Formula & Space group & Functional & Rigidity modulus [GPa] & E [GPa] & measured \\
\hline
PbB6 & Pm-3m & r2SCAN & 94 & 234 & - \\
BaLa3O13SbSi3 & P21 & r2SCAN & 43 & 110 & - \\
Bi2Ir3S2 & R-3m & r2SCAN & 44 & 118 & - \\
Fe7Ga & Im-3m & r2SCAN & 84 & 217 & - \\
willemite-type zinc germanate & - & r2SCAN & 30 & 83 & - \\
GeVO4 & I41md & r²SCAN+U & 142 & 360 & - \\
AlCr2Nb3O12 & P2/c & r2SCAN & 88 & 233 & - \\
C40 TiSi2 & P6222 & r2SCAN & 129 & 301 & TiSi2 (Fddd): shear modulus 116.9 GPa (single crystal, Hill average of Nakamura's measured elastic constants), Young's modulus 264 GPa (293 K) \\